Cu2La (#191) was studied in DFT-HSE06, where its lattice constant a equals 4.367 Å and its lattice parameter c equals 3.854 Å. As measured, Cu2La (P6/mmm) has a = 4.345, c = 3.819 Å (diffraction). ZrSeS (#156) was studied in B3LYP (remark: it relaxed far from the starting structure), where its lattice constant a equals 3.800 Å and its lattice parameter c equals 10.232 Å. W2BiEuO9 (#62) was studied in DFT (LDA), where its lattice constant a equals 32.111 Å, its lattice parameter b equals 5.603 Å and its lattice parameter c equals 3.899 Å. Experimentally, it has a = 32.295, b = 5.652, c = 3.985 Å (293 K, diffraction, on the paper's own axes). CdNa2Ge2Se6 (#9) was studied in DFT (LDA), where its lattice constant a equals 7.381 Å, its lattice parameter b equals 13.070 Å, its lattice parameter c equals 11.887 Å and its lattice parameter β equals 98.49 deg. Within vdW-DF2, half-Heusler MnNiSb (F-43m) is found to have a lattice constant a of 6.094 Å. As measured, it has a = 5.929 Å. Within HSE06+D3, TbVO4 (I41/amd) is found to have a lattice constant a of 7.100 Å and a lattice parameter c of 6.246 Å. Measurements on it find a = 7.177, c = 6.326 Å (powder). Within RPBE, K2Te (Fm-3m) is found to have a lattice constant a of 8.411 Å. When it is measured, a = 8.15 Å (fluorite, X-ray diffraction). CsCl-type AgSc was studied in DFT-HSE06, where its lattice constant a equals 3.431 Å. In experiments on AgSc (Pm-3m), a = 3.412 Å (diffraction). Within revPBE+D3, Cu2ZnSiS4 (Pmn21) is found to have a lattice constant a of 7.219 Å, a lattice parameter b of 6.329 Å and a lattice parameter c of 6.076 Å. As measured, it has a = 7.437, b = 6.4, c = 6.139 Å (296 K, diffraction, on the paper's own axes). Within DFT-PBEsol, YGa (Cmcm) is found to have a lattice constant a of 4.281 Å, a lattice parameter b of 10.786 Å and a lattice parameter c of 4.016 Å. In the lab, it shows a = 4.302, b = 10.86, c = 4.073 Å (on the paper's own axes). InSb2S4Cl (#12) was studied in LAK, where its lattice constant a equals 20.515 Å, its lattice parameter b equals 3.919 Å, its lattice parameter c equals 11.859 Å and its lattice parameter β equals 117.86 deg. In experiments on it, a = 19.877, b = 3.852, c = 11.484 Å (293 K, X-ray diffraction, on the paper's own axes). Within HSEsol, B2 IrLu is found to have a lattice constant a of 3.312 Å. Experimentally, it has a = 3.33 Å (CsCl type). CsCl-type CsI (Pm-3m) was studied in RPBE, where its lattice constant a equals 4.869 Å. In experiments on CsI (Pm-3m), a = 4.56 Å (CsCl type). Within revPBE+D3, KCN (Pmmn) is found to have a lattice constant a of 4.216 Å, a lattice parameter b of 6.206 Å and a lattice parameter c of 5.352 Å. As measured, it has a = 4.187 Å (45 K, time-of-flight neutron powder diffraction, on the paper's own axes). Within vdW-DF-cx, Fe2P-type Pd2Ge is found to have a lattice constant a of 6.743 Å and a lattice parameter c of 3.382 Å. Experimentally, it has a = 6.673, c = 3.386 Å (Fe2P type). Within BEEF-vdW, double perovskite Ba2MgWO6 (Fm-3m) is found to have a lattice constant a of 8.203 Å. Experimentally, Ba2MgWO6 (Fm-3m) has a = 8.099 Å (powder X-ray diffraction). Within vdW-DF3-opt2, Na2Zn3Se4O12 (#15) is found to have a lattice constant a of 12.082 Å, a lattice parameter b of 6.671 Å, a lattice parameter c of 14.720 Å and a lattice parameter β of 90.63 deg. Within revTPSS, La10OSe14 (I41/acd) is found to have a lattice constant a of 15.926 Å and a lattice parameter c of 21.001 Å. When it is measured, a = 15.888, c = 21.014 Å (153 K, diffraction). Within HSEsol, Rb3Nb2AsSe11 (Cc) is found to have a lattice constant a of 14.995 Å, a lattice parameter b of 13.402 Å, a lattice parameter c of 9.959 Å and a lattice parameter β of 98.95 deg. Within r2SCAN0, orthorhombic VCuLiO4 is found to have a lattice constant a of 5.602 Å, a lattice parameter b of 5.734 Å and a lattice parameter c of 8.683 Å. As measured, it has a = 5.662, c = 8.758 Å (orthorhombic, Imma setting, diffraction, on the paper's own axes). Within DFT-PBE, K2FeGe3Se8 (P21) is found to have a lattice constant a of 7.553 Å, a lattice parameter b of 12.901 Å, a lattice parameter c of 17.872 Å and a lattice parameter β of 96.88 deg. Sn5Ba (#191) was studied in DFT-PBEsol, where its lattice constant a equals 5.331 Å and its lattice parameter c equals 7.057 Å. Experiment gives it a = 5.37, c = 7.097 Å (hexagonal, single crystal, 300 K, single-crystal X-ray diffraction). Re2O7 (#19) was studied in rVV10, where its lattice constant a equals 5.489 Å, its lattice parameter b equals 12.532 Å and its lattice parameter c equals 15.173 Å. Experiment gives Re2O7 (P212121) a = 5.448, b = 12.508, c = 15.196 Å (diffraction, on the paper's own axes). CoF2 (#136) was studied in BLYP, where its lattice constant a equals 4.782 Å and its lattice parameter c equals 3.242 Å. When it is measured, a = 4.71, c = 3.2 Å (C4 (rutile) type). Within r2SCAN+D3, orthorhombic Ca2Ge is found to have a lattice constant a of 7.569 Å, a lattice parameter b of 4.806 Å and a lattice parameter c of 8.956 Å. Measurements on Ca2Ge (Pnma) find a = 7.734, b = 4.834, c = 9.069 Å (diffraction, on the paper's own axes). Within HSE06+D3, SnVRh2 (#139) is found to have a lattice constant a of 4.123 Å and a lattice parameter c of 6.859 Å. Measurements on SnVRh2 (I4/mmm) find a = 4.062, c = 7.291 Å (tetragonally distorted Heusler). layered perovskite Sr2RuO4 (I4/mmm) was studied in DFT-r2SCAN, where its lattice constant a equals 3.890 Å and its lattice parameter c equals 12.691 Å. Measurements on Sr2RuO4 (I4/mmm) find a = 3.87, c = 12.74 Å (K2NiF4 type). pyrite-type CoSe2 was studied in DFT (LDA), where its lattice constant a equals 5.683 Å. Measurements on it find a = 5.859 Å. Within r2SCAN+D3, α-La2S3 is found to have a lattice constant a of 7.580 Å, a lattice parameter b of 4.146 Å and a lattice parameter c of 15.828 Å. As measured, La2S3 (Pnma) has a = 7.66, b = 4.22, c = 15.95 Å (diffraction, on the paper's own axes). SnVFe2 (#225) was studied in BEEF-vdW, where its lattice constant a equals 6.053 Å. Experimentally, it has a = 5.959 Å (diffraction). ZnNa2Ge2S6 (#9) was studied in vdW-DF3-opt2, where its lattice constant a equals 7.220 Å, its lattice parameter b equals 12.355 Å, its lattice parameter c equals 11.452 Å and its lattice parameter β equals 99.82 deg. L21 FeCo2Ge was studied in DFT-PBEsol, where its lattice constant a equals 5.651 Å. Experimentally, FeCo2Ge (Fm-3m) has a = 5.738 Å.